Formula & Space group & System & lab value & Theory & Remark & Result \\
\hline
BaFe₂HfO₆ & R32 & - & - & DFT (PBE) & not the ground state & lattice constant a 5.516 Å; lattice constant c 13.53 Å; density 7.313 g/cm³; mean distance to the nearest neighbour 2.023 Å \\
WAsBr & P6̄m2 & at 1.5 GPa & - & PBE+D3(BJ) & - & lattice constant a 3.110 Å; lattice constant c 13.41 Å; density 10.01 g/cm³; mean distance to the nearest neighbour 2.622 Å; shortest distance from As to its first shell of neighbours 2.595 Å; longest distance from As to its first shell of neighbours 2.595 Å \\
Ga₃AlAs₄ & Pmm2 & - & - & DFT (PBEsol) & - & lattice constant a 4.024 Å; lattice constant b 8.053 Å; lattice constant c 5.680 Å; density 4.834 g/cm³; mean distance to the nearest neighbour 2.461 Å \\
VSn2 & P6422 & +3.6% uniaxial strain along [0001] & - & DFT (PBEsol) & - & lattice constant a 5.174 Å; lattice constant c 7.547 Å; density 8.211 g/cm³; mean distance to the nearest neighbour 2.920 Å; shortest distance from Sn to its first shell of neighbours 2.920 Å; longest distance from Sn to its first shell of neighbours 3.028 Å \\
AlTaSe₂Te₂ & - & freestanding sheet, +1.5% uniaxial strain along the shortest lattice vector & - & DFT (PBEsol) & - & lattice constant a 3.447 Å; lattice constant b 6.726 Å; mean distance to the nearest neighbour 2.612 Å; height between the outermost atoms 3.414 Å; shortest distance from Te to its first shell of neighbours 2.790 Å; longest distance from Te to its first shell of neighbours 2.877 Å \\
Ga₅AlSb₆ & C222 & -4.5% biaxial strain parallel to (001) & - & DFT (PBE) & - & lattice constant a 5.940 Å; lattice constant b 17.81 Å; lattice constant c 6.455 Å; density 5.378 g/cm³; mean distance to the nearest neighbour 2.647 Å; shortest distance from Al to its first shell of neighbours 2.653 Å \\
β-MoNi₄ & - & +1.5% biaxial strain parallel to (001) & unstrained MoNi4 (D1a, I4/m): a = 5.73, c = 3.57 Å & DFT (PBE) & - & lattice constant a 5.817 Å; lattice constant c 3.491 Å; density 9.296 g/cm³; mean distance to the nearest neighbour 2.534 Å; shortest distance from Ni to its first shell of neighbours 2.533 Å; longest distance from Ni to its first shell of neighbours 2.606 Å \\
InNaO & P4/mmm & -1.2% biaxial strain parallel to (001) & - & DFT (PBEsol) & - & lattice constant a 3.307 Å; lattice constant c 4.442 Å; density 5.257 g/cm³; mean distance to the nearest neighbour 2.260 Å; shortest distance from O to its first shell of neighbours 2.221 Å; longest distance from O to its first shell of neighbours 2.338 Å \\
In₅Al₃N₄P₄ & P3m1 & +2% biaxial strain parallel to (0001) & - & DFT (PBE) & - & lattice constant a 3.822 Å; lattice constant c 24.44 Å; density 4.486 g/cm³; mean distance to the nearest neighbour 2.230 Å; shortest distance from In to its first shell of neighbours 2.182 Å; longest distance from In to its first shell of neighbours 2.476 Å \\
HfZrSi₂O₈ & I4̄m2 & -4.5% biaxial strain parallel to (001) & - & DFT (PBEsol) & - & lattice constant a 6.293 Å; lattice constant c 6.188 Å; density 6.151 g/cm³; mean distance to the nearest neighbour 1.683 Å; shortest distance from Si to its first shell of neighbours 1.615 Å; longest distance from Si to its first shell of neighbours 1.616 Å \\
In₂GeSiO₇ & Cm & - & - & DFT (PBE) & - & lattice constant a 6.707 Å; lattice constant b 8.838 Å; lattice constant c 4.883 Å; density 5.200 g/cm³; mean distance to the nearest neighbour 1.773 Å; β of the conventional cell 102.6 ° \\
K₂TaNbO₆ & P4mm & - & - & DFT (PBE) & - & lattice constant a 4.011 Å; lattice constant c 8.220 Å; density 5.625 g/cm³; mean distance to the nearest neighbour 2.119 Å; shortest distance from O to its first shell of neighbours 1.877 Å; longest distance from O to its first shell of neighbours 2.011 Å \\
Ba & Im-3m & - & a = 5.02 Å (bcc), density = 3.6 g/cm³ (bcc, 293 K) & DFT (PBEsol) & - & lattice constant a 4.878 Å; density 3.928 g/cm³; mean distance to the nearest neighbour 4.225 Å \\
Ge₇Si & Amm2 & - & - & DFT (PBE) & - & lattice constant a 4.056 Å; lattice constant b 8.106 Å; lattice constant c 11.43 Å; density 4.740 g/cm³; mean distance to the nearest neighbour 2.465 Å; shortest distance from Si to its first shell of neighbours 2.446 Å \\
GaAl₂N₃ & C222 & at 2.5 GPa & - & r2SCAN meta-GGA & - & lattice constant a 4.398 Å; lattice constant b 13.19 Å; lattice constant c 4.391 Å; density 4.321 g/cm³; mean distance to the nearest neighbour 1.892 Å; shortest distance from Ga to its first shell of neighbours 1.943 Å \\
NdFe₉Si₄ & I4/mcm & - & - & DFT (PBE) & - & lattice constant a 7.819 Å; lattice constant c 11.51 Å \\
bcc iron & - & - & a = 2.867 Å (α, bcc), density = 7870 kg/m³ (at STP) & DFT (PBEsol) & - & lattice constant a 2.788 Å; density 8.561 g/cm³; mean distance to the nearest neighbour 2.414 Å \\
Sr2Mn3O5 & C2/m & - & - & PBE+U & - & lattice constant a 5.491 Å; lattice constant b 19.20 Å; lattice constant c 3.398 Å; β of the conventional cell 127.6 ° \\
hexagonal mercuric oxide & - & - & a = 3.577, c = 8.681 Å (diffraction), density = 11.14 g/cm³ (trigonal) & PBE+D3(BJ) & - & lattice constant a 3.663 Å; lattice constant c 8.837 Å; density 10.51 g/cm³ \\
cubic perovskite barium titanate & - & - & a = 4.009 Å (cubic, cubic phase, stable above 130 C), density = 6.02 g/cm³ (cubic) & DFT (PBE) & - & lattice constant a 4.027 Å; density 5.930 g/cm³; mean distance to the nearest neighbour 2.180 Å; shortest distance from O to its first shell of neighbours 2.013 Å; longest distance from O to its first shell of neighbours 2.013 Å \\
GeBi₂Sb₂Te₇ & P3m1 & +0.5% biaxial strain parallel to (0001) & - & rev-vdW-DF2 & - & lattice constant a 4.368 Å; lattice constant c 23.70 Å; density 6.901 g/cm³; mean distance to the nearest neighbour 3.060 Å; shortest distance from Sb to its first shell of neighbours 3.037 Å; longest distance from Sb to its first shell of neighbours 3.202 Å \\
Ba₂ScVN₄ & P4mm & - & - & DFT (PBE) & - & lattice constant a 4.001 Å; lattice constant c 8.308 Å; density 5.326 g/cm³; mean distance to the nearest neighbour 2.162 Å; shortest distance from Ba to its first shell of neighbours 2.836 Å; longest distance from Ba to its first shell of neighbours 3.410 Å \\
Co₄B₃ & C2/c & +0.5% uniaxial strain parallel to [100] & - & DFT (PBEsol) & - & lattice constant a 6.273 Å; lattice constant b 4.835 Å; lattice constant c 7.560 Å; density 7.914 g/cm³; mean distance to the nearest neighbour 1.946 Å; shortest distance from Co to its first shell of neighbours 1.978 Å \\
thallium bismuth selenide & R3̄m & -2.4% biaxial strain parallel to (0001) & unstrained TlBiSe2 (R-3m): a = 4.25, c = 22.3 Å (x-ray diffraction) & DFT (PBEsol) & - & lattice constant a 4.139 Å; lattice constant c 22.80 Å; density 8.416 g/cm³; mean distance to the nearest neighbour 2.993 Å; shortest distance from Tl to its first shell of neighbours 3.184 Å; longest distance from Tl to its first shell of neighbours 3.184 Å \\
BiSbS₃ & C2 & - & - & DFT (PBEsol) & - & lattice constant a 9.909 Å; lattice constant b 7.445 Å; lattice constant c 6.905 Å; density 5.821 g/cm³; mean distance to the nearest neighbour 2.564 Å; β of the conventional cell 107.0 ° \\
Zr₂CN & P4/mmm & -1.2% biaxial strain parallel to (001) & - & DFT (PBE) & - & lattice constant a 3.252 Å; lattice constant c 4.675 Å; density 7.001 g/cm³; mean distance to the nearest neighbour 2.300 Å; shortest distance from N to its first shell of neighbours 2.300 Å; longest distance from N to its first shell of neighbours 2.338 Å \\
Cs₂NaNi₃F₁₂ & C2/m & - & - & PBE+U & - & lattice constant a 12.67 Å; lattice constant b 7.362 Å; lattice constant c 7.340 Å; β of the conventional cell 124.6 ° \\
Sn₂GeSiO₈ & P2/m & -2% biaxial strain parallel to (001) & - & DFT (PBEsol) & - & lattice constant a 4.454 Å; lattice constant b 2.949 Å; lattice constant c 9.320 Å; density 6.324 g/cm³; mean distance to the nearest neighbour 1.876 Å; shortest distance from Ge to its first shell of neighbours 1.894 Å \\
Cr₃Ag₄CdO₈ & R3̄m & - & - & PBE+U & - & lattice constant a 6.243 Å; lattice constant c 17.37 Å \\
Mn2CoNi & Pmmm & at 12 GPa & - & DFT (PBE) & - & lattice constant a 2.451 Å; lattice constant b 3.506 Å; lattice constant c 4.903 Å; density 8.966 g/cm³; mean distance to the nearest neighbour 2.434 Å; shortest distance from Ni to its first shell of neighbours 2.451 Å \\
PtCoNiSi6 & I4mm & at 6 GPa & - & DFT (PBEsol) & - & lattice constant a 3.767 Å; lattice constant c 16.81 Å; density 6.699 g/cm³; mean distance to the nearest neighbour 2.306 Å; mean distance from the Pt site to its 8 nearest neighbours 2.456 Å \\
FeMoAs₂ & Pmn2₁ & -4.5% biaxial strain parallel to (100) & - & DFT (PBE) & - & lattice constant a 3.550 Å; lattice constant b 5.548 Å; lattice constant c 6.058 Å; density 8.395 g/cm³; mean distance to the nearest neighbour 2.439 Å; shortest distance from Mo to its first shell of neighbours 2.413 Å \\